formula & space group & system & functional & remark & result & lab value \\
\hline
tetragonal AgAl4Ni3 & P-4m2 & - & MACE-MPA-0 (machine-learned potential) & - & lowest optical phonon at the zone centre (negative if imaginary) 98.88 cm⁻¹ & - \\
Ga3Al3As2Sb4 & P3m1 & - & PET-OMat-S+D3(BJ) (machine-learned potential) & - & formation energy -0.11 eV per atom & - \\
rhombohedral AgCo & R-3m & at 4 GPa & LDA & - & density of states within about 0.2 eV of the Fermi level 1.209 states/eV per atom; mean Fermi velocity 3.080 10⁵ m/s; spin polarisation near the Fermi level -74.61 %; largest spin moment on one atom 1.672 μB; magnetocrystalline anisotropy (positive for an easy axis) -0.102 meV/atom; magnetocrystalline anisotropy per volume (positive for an easy axis) -1.224 MJ/m³ & - \\
orthorhombic AlGa2N2P & Imm2 & - & SevenNet-l3i5 (machine-learned potential) & - & volume 13.8 Å³ per atom & - \\
monoclinic PdPtSi2 & P2_1/m & -2% biaxial strain in the (100) plane & MACE-MPA-0 (machine-learned potential) & - & energy relative to the unstrained cell 10.72 meV/atom; mean in-plane stress, positive in tension -5.891 GPa & - \\
orthorhombic GeSi2Sn & Pmm2 & - & PBEsol & without LO-TO splitting & highest zone-center phonon frequency 447 cm⁻¹ & - \\
monoclinic Pt6SiSr2 & C2/m & -1.5% uniaxial strain along [100] & r2SCAN & - & lattice constant a 9.689 Å; lattice constant b 5.713 Å; lattice constant c 6.208 Å; density 13.70 g/cm³; mean distance to the nearest neighbour 2.581 Å; shortest distance from Pt to its first shell of neighbours 2.432 Å & - \\
ZnCuSn2O6 & R3 & - & MACE-MPA-0 (machine-learned potential) & - & volume 11.6 Å³ per atom & - \\
hexagonal InMo3O9 & P6mm & - & MVS & - & net magnetic moment 0.08 μB per atom & - \\
monoclinic AsMgPSi & C2 & C2 order & ωB97X & doubtful: it includes the strain energy of another functional's geometry & energy relative to the I212121 order 0.504 meV/atom & - \\
tetragonal As2CeCoNi & P4/nmm & - & SevenNet-l3i5 (machine-learned potential) & - & volume 16.3 Å³ per atom & - \\
trigonal C2F6Ni6Si & P-31m & - & LDA & - & calculated band gap 0.00 eV & - \\
tetragonal Cr3V5 & P4/mmm & +2% uniaxial strain along [110] & r2SCAN & - & volume 12.4 Å³ per atom & - \\
monoclinic CoCu3Fe2 & Pm & - & PBEsol & - & volume 11.1 Å³ per atom & - \\
columbium (Nb) & - & - & r2SCAN & - & volume 18.0 Å³ per atom & volume = 18.07 Å³/atom (diffraction) \\
orthorhombic CaO6Pd2Sr & Amm2 & -1.6% uniaxial strain along [010] & r2SCAN & - & longest distance from Pd to its first shell of neighbours 2.043 Å; mean transverse strain 0.386 % & - \\